When Hg2SnGeAs4 (I-4, tetragonal) is calculated with BEEF-vdW, the volume is 28.9 Å³/atom.
We ran rigid-ion Morse (force field) on Sr2Al2O5 (Ima2, orthorhombic) and found that its volume is 12.5 Å³/atom.
We ran r²SCAN+D3(BJ) on Cd5S2Se3 (I-4m2, tetragonal) and found that its volume is 27.0 Å³/atom.
We ran MACE-MPA-0 (machine-learned potential) on BaPdSiGe2 (I4mm, tetragonal) and found that its volume is 21.7 Å³/atom.
We ran DFT-PBEsol on ZrPt2Si2 (P4/nmm, tetragonal) and found that its volume is 15.9 Å³/atom.
When La8Te11S (C2) is calculated with hybrid DFT (HSE06), the volume is 40.5 Å³/atom.
When TiCrP (P-62m, hexagonal) is calculated with DFT (r2SCAN), the volume is 12.6 Å³/atom. As measured, it has a volume of 12.96 Å³/atom (diffraction).
We ran DFT-PBEsol on Ag2Sc2CdInAl2 (Cmmm, orthorhombic) and found that its volume is 18.7 Å³/atom.
We ran hybrid DFT (HSE06) on AgAl3As2Te2 (P-4m2, tetragonal) and found that its volume is 26.6 Å³/atom.
We ran MACE-MPA-0 (machine-learned potential) on FePt5Zn4 (P4/mmm, tetragonal) and found that its volume is 14.5 Å³/atom.
We ran SevenNet-l3i5 (machine-learned potential) on LaPtGe3 (Fmm2) and found that its volume is 20.7 Å³/atom.
When Ba8Ga3FeSe4 (Cm, monoclinic) is calculated with DFT (r2SCAN), the volume is 37.0 Å³/atom.
We ran SevenNet-0 (machine-learned potential) on Pd5Ni (C2/m, monoclinic) and found that its volume is 14.8 Å³/atom.
We ran vdW-DF2 on Sc4TaP3N2 (Imm2, orthorhombic) and found that its volume is 16.2 Å³/atom.
When CuAu3Ag2Zn8 (Pm) is calculated with DFT (r2SCAN), the volume is 16.1 Å³/atom.
We ran DFT (r2SCAN) on HfZrO (P3m1, trigonal) and found that its volume is 15.7 Å³/atom.
We ran r²SCAN+SOC on Zr2TiGe2 (P4/mbm) and found that its volume is 18.5 Å³/atom.
We ran DFT (r2SCAN) on NdNi2P2 (I4/mmm, tetragonal) and found that its volume is 14.6 Å³/atom.
When RbNbCl6 (R-3, rhombohedral) is calculated with DFT (LDA), the volume is 24.6 Å³/atom.
When AlSb (aluminium antimonide) (P63/mmc, hexagonal) is calculated with DFT-PBEsol, the volume is 23.1 Å³/atom. In experiments on AlSb (F-43m), the volume is 28.86 Å³/atom (diffraction).
We ran DFT-PBEsol on MgCd3Se2Te2 (Cm, monoclinic) and found that its volume is 30.6 Å³/atom.
When KIBr2 (R-3m, rhombohedral) is calculated with SevenNet-0 (machine-learned potential), the volume is 52.3 Å³/atom.
When PbZr3O7 (P21/m, monoclinic) is calculated with DFT-PBEsol, the volume is 14.7 Å³/atom.
When Ni2CoRu3Si4 (P2/m, monoclinic) is calculated with DFT-PBEsol, the volume is 12.9 Å³/atom.